Computed values

- InAl2PAs2 (space group Immm, #71): vdW-DF3-opt2 volume per atom 19.3 Å3/atom
- ScHfRuNi (space group F-43m): DFT (PBEsol) volume per atom 15.8 Å3/atom
- BaHCl (space group P4/nmm): r2SCAN meta-GGA volume per atom 23.3 Å3/atom; vs observed: volume = 23.29 Å³/atom (diffraction)
- Cu2SiTe3 (space group Imm2, #44): PET-OMAD-S (machine-learned potential) volume per atom 25.6 Å3/atom
- Ti2AlN (space group R3m): HSE06 hybrid DFT volume per atom 12.9 Å3/atom
- TeSe2 (space group C2, #5): DFT-LDA (remark: doubtful: it relaxed to a cell whose proportions differ from the given one's by over 8%) volume per atom 25.2 Å3/atom
- Zr3Mo2 (space group R-3m, #166): r2SCAN+SOC volume per atom 19.7 Å3/atom
- MgYLa2O (space group P4/mmm, #123): vdW-DF-cx volume per atom 24.6 Å3/atom
- Al4TiSnO10 (space group Amm2, #38): BEEF-vdW volume per atom 10.9 Å3/atom
- PdGa2S4 (space group C2/m, #12): rVV10 volume per atom 21.3 Å3/atom
- ZnV2O6 (space group Amm2, #38), at 8 GPa: r2SCAN+D3(BJ) volume per atom 13.2 Å3/atom; vs observed: ZnV2O6 (C2) at ambient pressure: volume = 11.07 Å³/atom (diffraction)
- CdHg5S2Se4 (space group P1), +1% biaxial strain in the (001) plane: PET-MAD-S 1.6 (machine-learned potential) volume per atom 28.7 Å3/atom
- chalcopyrite LiGaSe2: r2SCAN+D4 volume per atom 23.0 Å3/atom; vs observed: LiGaSe2 (Pna21): volume = 22.98 Å³/atom (diffraction)
- TaTiZnGa (space group I-4m2, #119): HSE03+SOC volume per atom 15.7 Å3/atom
- W2Cr3Mo (space group Amm2): PET-OMat-S (machine-learned potential) volume per atom 13.9 Å3/atom
- TiRhCuSn (space group F-43m, #216): r2SCAN meta-GGA volume per atom 15.3 Å3/atom
- Ti2PtPdGa2 (space group P-6m2, #187), at 12 GPa: DFT (PBEsol) volume per atom 13.9 Å3/atom
- marcasite-type RuN2: DFT-LDA volume per atom 8.5 Å3/atom
- Na2SnGeTe4 (space group Fmm2, #42): HSE06 hybrid DFT volume per atom 37.4 Å3/atom
- ScCoFeGe2 (space group F222, #22): HSE06 hybrid DFT (remark: doubtful: a missing or small moment may come from starting with too little spin, or none) volume per atom 14.6 Å3/atom
- ZrTiCo2Cu2In2 (space group P-4m2, #115), +1.6% biaxial strain in the (110) plane: DFT-LDA volume per atom 14.5 Å3/atom
- Sc6Ir3RuTl2 (space group I4mm, #107): PET-OMat-S (machine-learned potential) volume per atom 19.1 Å3/atom
- Zr2MoAu (space group Fm-3m): HSE06 hybrid DFT volume per atom 18.9 Å3/atom
- Hf2TaV3C4 (space group C2, #5): PET-MAD-S 1.6 (machine-learned potential) volume per atom 12.4 Å3/atom